First-principles data

| Compound | Space group | System | expt. | Theory | Remark | Result |
|---|---|---|---|---|---|---|
| K2NiF4-type Ca2SiO4 | I4/mmm | - | - | HSE06 | - | computed band gap 6.14 eV |
| Ti2SiAsTe2 | P-4m2 | - | - | HSE06+D3(BJ) | - | formation energy -0.80 eV/atom |
| As1 Au1 C2 Ta4 | P-6m2 | - | - | r2SCAN | - | phonon contribution to the basal-plane electrical resistivity at room temperature 24.06 micro-ohm cm; phonon-limited resistivity along the c axis at room temperature 57.69 micro-ohm cm; λe-ph 0.302; mean free path le of conduction electrons at room temperature 7.994 nm |
| Ti4Cr4C3N | I4mm | - | - | PBEsol | without LO-TO splitting | highest Γ-point phonon frequency 687 cm⁻¹ |
| Ca3 Cd2 | P-3m1 | - | - | optPBE-vdW | - | mean atomic volume 33.0 A^3/atom |
| Cd1 K1 Na1 S4 Sn1 | I-4 | - | - | MS0 | - | conduction-band effective mass 0.34 m₀ |
| Ti3Al5 | Fmm2 | - | - | MACE-MPA-0 (machine-learned potential) | - | frequency of the lowest Γ-point optical mode (negative values denote imaginary frequencies) 124.2 cm⁻¹ |
| Hf1 N4 Nb1 Zr2 | P3m1 | - | - | r2SCAN | - | phonon contribution to the basal-plane electrical resistivity at room temperature 125.5 micro-ohm cm; phonon-limited resistivity along the c axis at room temperature 22.80 micro-ohm cm; λe-ph 0.701; mean free path le of conduction electrons at room temperature 3.593 nm |
| S2 Sr1 | I4/mcm | - | - | HSE12 | - | computed direct gap Eg,dir 3.268 eV |
| Ca1 F6 Mg1 Rb2 | Fm-3m | P = 3 GPa | - | HISS | - | computed band gap 10.67 eV |
| In1 Pd2 Sr1 | P6_3/mmc | uniaxial [11-20] strain of +1% | - | r2SCAN | - | average lateral strain -0.347 % |
| S3 Se1 Sn1 V1 | P3m1 | - | - | r2SCAN+D3(BJ) | - | formation energy -0.74 eV/atom |
| LaYRhPd | Amm2 | - | - | r2SCAN | - | formation energy -0.85 eV/atom |
| Br1 Cl3 Cs1 Li2 Rb1 | Cm | - | - | PET-OMat-S (machine-learned potential) | - | B0 16 GPa |
| Al1 Ga1 N2 | P-4m2 | biaxially strained by +1.6% in the (001) plane, cell otherwise fixed | - | PBEsol | - | total energy per atom referenced to zero strain 7.166 meV atom⁻¹; average in-plane stress (tensile positive) 6.488 GPa |
| Al1 Hf1 Ni6 | P-6m2 | - | - | MACE-MPA-0 (machine-learned potential) | without LO-TO splitting | highest Γ-point phonon frequency 267 cm⁻¹ |
| Au6 Hg1 Pt3 Zn2 | Cmm2 | - | - | BEEF-vdW | - | mean atomic volume 17.6 A^3/atom |
| Ca1 Li2 P2 Sr1 | P-3m1 | - | - | PET-MAD-S 1.6 (machine-learned potential) | - | frequency of the lowest Γ-point optical mode (negative values denote imaginary frequencies) 111.2 cm⁻¹ |
| Nb3 Pt4 | I4/mmm | - | - | MACE-MPA-0 (machine-learned potential) | - | elastic tensor component C44 85.43 GPa; isotropic Poisson ratio (VRH) 0.401 |
| Al1 Au1 S1 Se1 | Pma2 | - | - | LDA | - | directional harmonic mean hole mass ⟨1/mh*⟩⁻¹ 0.272 m₀; maximum zone-centre phonon frequency ω_max of the modelled cell 483.7 cm⁻¹ |
| Al1 Cu1 | Pm-3m | ε_biax = +1.6% in the (001) plane | - | PBEsol | without LO-TO splitting | highest Γ-point phonon frequency 259 cm⁻¹ |
| Ge2 W1 | P6_222 | - | - | LDA | - | electronic density of states near the Fermi level (within about 0.4 eV) 0.333 states/eV per atom |
| MgAl2SiO6 | R-3 | - | - | r2SCAN | without LO-TO splitting | highest Γ-point phonon frequency 813 cm⁻¹ |
| Al2 Ge1 Ir2 | P-3m1 | - | - | HSE06 | - | mean atomic volume 15.5 A^3/atom |
| Ir2 Nb1 Rh1 | P4/mmm | - | - | PBEsol | - | crystal density 16.63 g/cc; average nearest-neighbor distance 2.734 angstrom; length of lattice vector a 3.875 angstrom; c-axis length 3.858 angstrom; mean bond length between the Ir site and its 12 nearest neighbours 2.736 angstrom |
| alpha-AlF3 | R-3c | - | - | PBEsol | - | elastic tensor component C44 74.06 GPa; isotropic Poisson ratio (VRH) -0.012; longitudinal sound speed in the polycrystalline material 6.255 km/s; isotropic aggregate VS 4.448 km/s; Debye temperature from elastic constants 644.2 K |
| Cr1 N3 Ti1 W1 | P3m1 | - | - | r2SCAN | - | length of lattice vector a 2.817 angstrom; c-axis length 8.140 angstrom; crystal density 9.666 g/cc; average nearest-neighbor distance 2.088 angstrom |
| Rb2SnBrI3 | Immm | on the lattice of Cs2SnBrI3 | - | r2SCAN | doubtful | mean clamped-ion dielectric constant 4.655; polarization-averaged long-wavelength refractive index 2.158 |
| Be2PN3 | Cmc21 | at 10 GPa | - | optPBE-vdW | - | computed direct gap Eg,dir 5.176 eV |
| B2 Cu1 La1 Ru1 | I-4m2 | - | - | HSE12s | - | electronic density of states near the Fermi level (within about 0.2 eV) 0.353 states/eV per atom; polycrystalline shear modulus in the Voigt-Reuss-Hill approximation 78.19 GPa; VRH Young's modulus 196.0 GPa; elastic tensor component C11 268.3 GPa; elastic tensor component C12 100.5 GPa; elastic tensor component C13 77.00 GPa |
| Rh1 V1 | Cmcm | - | Rh1 V1 (P4/mmm): volume = 13.58 Å³/atom (diffraction) | r2SCAN | - | mean atomic volume 13.4 A^3/atom |
| Au4 Ca1 Pd1 | Amm2 | - | - | LDA | - | computed band gap 0.00 eV |